First-principles data

Calculations on TiMoS2Te2 in P3m1 (fixed ZrMoS2Te2 cell) with rev-vdW-DF2 yield an average DOS within approximately ±0.2 eV of the Fermi level of 0.421 states/eV per atom.
With PET-OMat-S (machine-learned potential), we obtain for mercury zinc telluride (Hg3Zn2Te5) in Cm a volume per atom of 34 Å³ per atom.
With DFT-PBEsol, we obtain for silver copper titanium sulfide (Ag2Cu2TiS4) in I-42m an enthalpy of formation of -0.6 eV/atom.
Experiment gives Sb2S3 (Pnma) a refractive index of 3.308 (at 1550 nm, crystalline state, ellipsometry). Calculations on stibnite Sb2S3 with r2SCAN+D3(BJ) yield a strong-absorption edge at α = 10 × 10⁴ cm⁻¹ of 1.795 eV, a reflectivity at 589 nm of 43.84 %, a real refractive index (589 nm) of 4.754, an extinction coefficient k at 589 nm of 0.869, a real refractive index (193 nm) of 1.122 and an extinction coefficient k at 193 nm of 1.904.
Calculations on YPd2Zn intermetallic in P63/mmc with PET-OMAD-S (machine-learned potential) yield a Debye temperature from elastic constants of 273.7 K.
With MACE-MPA-0 (machine-learned potential), we obtain for hafnium tantalum iron germanide (Hf2TaFe4Ge4) in Immm an incompressibility of 180 GPa.
Calculations on Hf3Mn2Pd intermetallic in P4/mmm ((110) plane strained biaxially by +2%) with DFT-PBEsol yield a volume per atom of 16 Å³ per atom.
Calculations on LaScPtPdZn4 in Amm2 with SOGGA yield an average DOS within approximately ±0.2 eV of the Fermi level of 0.597 states/eV per atom.
With SevenNet-l3i5 (machine-learned potential), we obtain for AgSn4 intermetallic in Ccce a lowest optical phonon frequency at Γ (imaginary shown as negative) of 10.59 cm^-1.
With PET-OMat-S (machine-learned potential), we obtain for yttrium rhodium phosphide (Y2Rh5P2) in P4/mmm a lowest optical phonon frequency at Γ (imaginary shown as negative) of 94.33 cm^-1.
Measurements on unstrained RbCrS2O8 (P-3) find a saturation moment per atom of 0.25 μB (powder, 1.8 K, magnetisation against field). Calculations on RbCrS2O8 in P-3 (fixed KCrS2O8 cell) with DFT-r2SCAN yield a net magnetic moment μ of 0.2 μB/atom.
Calculations on Rh3Ni3Ru2Al8 intermetallic in P4mm with DFT (LDA) (remark: doubtful: it includes the strain energy of another functional's geometry) yield a total energy minus that of the P4/mmm configuration in which 50% of pairs are unlike of -8.294 meV atom⁻¹.
Calculations on Al4Se3S in P3m1 with r2SCAN+D3(BJ) yield a crystal density of 3.257 g/cc, a mean NN distance of 2.407 angstrom, a lattice parameter a of 3.693 angstrom and a mean bond length between the Al site and its 4 nearest neighbours of 2.449 angstrom.
Calculations on iron boride (FeB2) in P6/mmm with DFT-PBEsol yield an average DOS within approximately ±0.2 eV of the Fermi level of 0.647 states/eV per atom, an average Fermi velocity of 3.370 10⁵ m/s, a spin polarization ratio near the Fermi energy of -46.70 % and a max. atomic spin moment m_s of 0.576 Bohr magnetons.
Calculations on CdTi2Mo in P4/mmm with LAK yield an average DOS within approximately ±0.2 eV of the Fermi level of 0.876 states/eV per atom and an average Fermi velocity of 2.853 10⁵ m/s.
Calculations on lutetium cobalt gallium oxide (LuCoGaO4) in Cm (at 6 GPa) with DFT-r2SCAN yield a max. atomic spin moment m_s of 2.493 Bohr magnetons.